DFT results

crystal  symmetry  method  remark  result  expt.
orthorhombic BaV2O5(SeO3)  Pnma  GGA-PBEsol  -  formation energy -2.20 eV per atom  -
orthorhombic Rb4Ge(P2Se6)2  Pca2_1  BLYP  it relaxed far from the starting structure  volume 38.2 Å³ per atom  volume 30.18 Å³/atom (293 K, diffraction)